Calculated properties

C14 HfFe2 in P63/mmc, at 5 GPa by RPBE -> N(E) within ~0.4 eV of EF 0.772 states/eV per atom, spin polarization near the Fermi level -6.04 %, maximum site-projected spin moment 1.823 μ_B
MnCoSi in #62 by DFT-PBE -> N(E) within ~0.4 eV of EF 0.681 states/eV per atom, spin polarization near the Fermi level -21.59 %, maximum site-projected spin moment 2.725 μ_B [expt.: ordered moment 2.2 μB (for Mn, roughly, in the non-collinear state)]
VCo2NiSi2 in P21/m, +1% uniaxial strain along [001], other dimensions held by LAK -> N(E) within ~0.4 eV of EF 0.755 states/eV per atom
WTiO₄ in #31, at 2 GPa by DFT-PBEsol -> N(E) within ~0.4 eV of EF 0.425 states/eV per atom